Computed values

[r2SCAN+rVV10 on rescaled r2SCAN geometries] TiAl (P4/mmm), interstitial S, under 1 bar each of H2S and H2, if no compound forms (remark: not checked against measurements; run without spin, though r2SCAN would give the crystal moments): log₁₀ solubility of S (S/host atomic ratio) at 100 °C = -9.2, log₁₀ solubility of S (S/host atomic ratio) at 400 °C = -6.5, log₁₀ solubility of S (S/host atomic ratio) at 800 °C = -5.2
[r2SCAN with semicore states] amorphous In-Ga-O with In:Ga = 1:1, O atom (bonded to 2 In and 1 Ga at 1.80 to 2.18 Å), quenched, defect-free, sample ID 2 (remark: such values missed their lab check; a learned potential made the glass; the sign means little, as η is near 1): C_Q(¹⁷O) = 5.72 MHz
[HSE06 on r2SCAN+rVV10 geometries] zincblende AlN with 8.33% In cation substitution, fully relaxed, single Al₄₄In₄N₄₈ SQS (remark: not checked against measurements): energy relative to the wurtzite phase = 30.9 meV per formula unit
[r2SCAN-D4//ωB97X-D3(BJ)] the gas-phase dissociative ionization e⁻ + AlMe2(iBu) → AlMe(iBu)⁺ + CH3 + 2 e⁻ (remark: not checked against measurements): E_th (thermochemical, 0 K) = 9.11 eV
[r2SCAN meta-GGA] amorphous In-Ga-Zn oxide (In:Ga:Zn = 2:1:1), O atom (of a hydroxyl; neighbours Zn at 2.06 Å (which has 4 O), In at 2.23 Å (5 O), In at 2.42 Å (6 O); H at 0.978 Å; 0.98 Å from the defect) at interstitial H (charge +1; as a hydroxyl; nearest metals Zn at 2.5 Å, In at 2.7 Å, In at 2.8 Å, In at 3.2 Å and In at 3.2 Å) (remark: not checked against measurements; a learned potential made the glass; without the cell's charged background, about 0.2 eV higher per unit of positive charge; with the core hole its sign may differ): initial-state O 1s core-level shift (CLS) from the mean O binding energy in the defect-free film = 0.97 eV, initial-state chemical shift of the O 1s XPS binding energy from the same atom's defect-free value = 1.10 eV
[rev-vdW-DF2] CHCCHCHC* dissociation into CHCHC* + CHC* on the nitrogen-terminated (10-11) surface of ε-TaN (remark: this method missed its lab check; the barrier may be far too high, as the path may not begin at the reactant's lowest pose): forward barrier E_a,fwd, referenced to the adsorbed reactant = 1.23 eV
[B3LYP-D4/C-PCM with no outer waters] [MoCl(OH)(H₂O)₄]⁺(aq), quartet state, octahedral geometry: maximum harmonic frequency ω_max = 3806 cm⁻¹
[r2SCAN+rVV10] charge-compensated Sc-doped tetragonal Hf₀.₅Zr₀.₅O₂ (P42/nmc) with Sc on 6.25% of cation sites and vacancies on 1.56% of O sites, epitaxially strained to the (111) plane of the polar phase at +2% biaxial strain, in its own lowest-energy orientation, single Hf₁₅Zr₁₅Sc₂O₆₃ SQS (remark: not checked against measurements; the tetragonal cell is distorted, and is tetragonal only on average): shortest edge length of the pseudo-cubic unit cell = 5.087 angstrom, second-longest pseudocubic lattice parameter = 5.104 angstrom, largest of the three pseudocubic cell lengths = 5.205 angstrom
[RPBE] B19 AuCd (Pmma), axes b < a < c: cell parameter a = 4.884 angstrom, b-axis lattice constant = 3.301 angstrom, cell length c = 5.007 angstrom; vs experimental value: a = 4.766, b = 3.151, c = 4.859 Å (on the paper's own axes)
[r2SCAN+rVV10] wurtzite-type CoO(0001) surface with a bridging OH coverage of 5.7 nm⁻² (model of the native oxide of Co), reaction O-H* + HfCp(OMe)3 → O-Hf(C5H5)(OMe)2* + MeOH (HfCp(OMe)3 = (cyclopentadienyl)trimethoxohafnium), 1.40 nm² supercell (remark: this method missed its lab check on barriers; includes a rearrangement of the surface): surface reaction barrier starting from the adsorbed state = 0.36 eV
[r2SCAN-D4//ωB97X-D3(BJ)] gas-phase dissociative electron attachment e⁻ + AuMe(C2H4) → Au(C2H4) + CH3⁻ (remark: not checked against measurements): E_th (thermochemical, 0 K) = 3.33 eV
[PBEsol on HSE06 geometries] HfZrO4 (Pc), Al on Zr's site, polar orthorhombic phase, Hf and Zr in alternate (001) planes, charge 0, spin 1/2, about C1 symmetry, nucleus: Zr with 7 O at 2.03 to 2.31 Å, 4.79 Å from the atom with the most spin (remark: a lower, rearranged state exists; the isotropic part is numerically unsure by about 3 MHz; the isotropic part lacks core polarization): isotropic hyperfine parameter a for zirconium-91 = -2.58 MHz